Calculated properties

Measurements on CrCl3 (monoclinic layered, C2/m) find an optical gap of 3.1 eV (optical transmission). At the r2SCANh level, chromic chloride (R-3c, rhombohedral) shows a calculated band gap of 2.7 eV.